Compound	Symmetry	Case	lab value	Method	Remark	Result
alpha-oxygen (O)	-	at 3 GPa	-	MN15-L	-	net magnetic moment μ 1.00 Bohr magnetons per atom
LuTlSSe	P-6m2	-	-	DFT-r2SCAN	-	static dielectric constant κ 23.0
Li3As	Fm-3m	-	Li3As (P63/mmc): volume 16.27 Å³/atom (diffraction)	TM	-	average volume per atom 13.8 Å³ per atom
ordered AgMgInTe₀.₅Se₂.₅	P1	-	-	DFT-HSE06	-	ΔH_f -0.77 eV atom⁻¹
RbBrF₂	R-3m	in the KBrF₂ lattice	-	DD-RSH-CAM	doubtful: a control may not isolate what it is meant to, or may not be quite as described	calculated band gap 7.63 eV
Ti₂ZrN₃	I4/mmm	-	-	DFT-r2SCAN	-	elastic stiffness coefficient c33 530.4 GPa; elastic stiffness coefficient c44 146.4 GPa; ν (Hill average) 0.236; polycrystalline longitudinal elastic wave velocity v_l 9.129 km s⁻¹; transverse acoustic velocity v_T in polycrystalline form 5.367 km s⁻¹; Debye characteristic temperature from elastic data 808.0 K
bromellite (beryllium oxide)	-	-	electronic permittivity 2.95 (square of refractive index), refractive index 1.72 (hexagonal, at 589 nm), size of the birefringence 0.014 (single crystal)	r2SCAN+D3(BJ)-ATM	-	lowest Γ-point phonon frequency excluding acoustic modes (imaginary reported as negative) 340.4 cm⁻¹; average high-frequency dielectric constant 2.946; static refractive index n(0) averaged over directions 1.716; birefringence (n_e − n_o) 0.016
LuZn₃InO₆	R3m	-	-	DFT-HSE06	-	calculated smallest direct gap 2.732 eV
Cd3In2GaP3Se3	Cm	-	-	DFT-HSE06	-	maximum zone-centre phonon frequency ω_max of the modelled cell 347.5 cm⁻¹; energy of mixing ΔE_mix (reference states: CdInPSe and CdGaPSe, both in space group R3m) -2.336 meV/atom
BaMn₂Pb₂	Fmmm	-	-	DFT-r2SCAN	-	average volume per atom 28.8 Å³ per atom
La3AuGa2	P4/mmm	-0.75% biaxial strain in the (001) plane	-	optPBE-vdW	-	density of electronic states g(E) within roughly 0.2 eV on either side of the Fermi level 0.975 states/eV per atom; strain energy 0.489 meV/atom; mean in-plane stress (negative in compression) -0.193 GPa
Si₅C	I-4m2	(001) plane strained biaxially by +2.25%, remaining dimensions unchanged	-	PET-OMAD-S (machine-learned potential)	-	strain energy 12.30 meV/atom; mean in-plane stress (negative in compression) 5.098 GPa
BaLaCuO₄	I4mm	-	-	DFT-PBEsol	without LO-TO splitting	highest phonon wavenumber at q = 0 (without LO–TO splitting) 566 cm⁻¹
Li₃P (lithium phosphide)	Pm-3n	-	-	sX-LDA	-	calculated smallest direct gap 1.317 eV
In₄N₂PSb	P3m1	-	-	DFT (LDA)	without LO-TO splitting	highest phonon wavenumber at q = 0 (without LO–TO splitting) 502 cm⁻¹
LuYO₃	P2₁/m	-	-	WC	-	calculated band gap 2.47 eV
Fr₂CsScF₆	I4/m	-	-	DFT-PBEsol	-	ΔH_f -3.27 eV atom⁻¹
TiIrRhIn	I-4m2	(001)-plane biaxial strain: +1%	-	DFT-HSE06	without LO-TO splitting	highest phonon wavenumber at q = 0 (without LO–TO splitting) 238 cm⁻¹
Hf₃Ge₃N₈	R-3m	-	-	PBEsol+SOC	doubtful: it includes the strain energy of another functional's geometry	energy of mixing ΔE_mix (reference states: Ge₃N₄ and Hf₃N₄, both in space group Fd-3m) 165.5 meV/atom
La₂PtPdP₂	P-6m2	-	-	DFT-HSE06	without LO-TO splitting	highest phonon wavenumber at q = 0 (without LO–TO splitting) 279 cm⁻¹
ordered LaP₀.₂₅As₀.₂₅Sb₀.₅	P2/m	ε_[001] = +1%, uniaxial	-	r2SCAN+D3(BJ)-ATM+SOC	-	calculated band gap 0.00 eV
Co3Ag3O4	R-3m	-	-	DFT-r2SCAN	not the ground state	average volume per atom 15.0 Å³ per atom
V₄NiPd	Cmmm	-	-	SevenNet-l3i5 (machine-learned potential)	-	lowest Γ-point phonon frequency excluding acoustic modes (imaginary reported as negative) 46.57 cm⁻¹
Ag₂SbOF₅	Imm2	-	-	GW (G₀W₀@r2SCAN)	-	calculated band gap 4.50 eV
MnGaP₂O₈	C2	-	-	DFT-r2SCAN	doubtful	electron effective mass 8.91 m₀
In₃Ga₂Al₂As₇	R3m	-	-	PBE0	-	calculated band gap 1.39 eV
TiPt₂S₂Se₄	P3m1	at 1 GPa	-	r2SCAN+D3(BJ)	-	calculated band gap 0.00 eV
Si (silicon)	P2₁/m	at 8 GPa	Si (Fd-3m) at ambient pressure: smallest direct gap 3.5 eV (single crystal, approximate)	DFT-r2SCAN	-	calculated smallest direct gap 0.356 eV
ordered Cs₀.₆Li₀.₄Cl	Imm2	-	-	DFT-PBEsol	-	static dielectric constant κ 7.7
AgCu₂AsTe₄	I-42m	-	-	HISS	doubtful	calculated smallest direct gap 0.708 eV
BaSiSe₃	C2/m	-	-	revM11	-	calculated smallest direct gap 7.977 eV
Ti3Mo2Co	P4/mmm	-	-	DFT-PBEsol	-	elastic stiffness coefficient c13 129.6 GPa; elastic stiffness coefficient c33 290.7 GPa; elastic stiffness coefficient c44 35.61 GPa; maximum site-projected spin moment 0.411 μB; ν (Hill average) 0.402; polycrystalline longitudinal elastic wave velocity v_l 5.596 km s⁻¹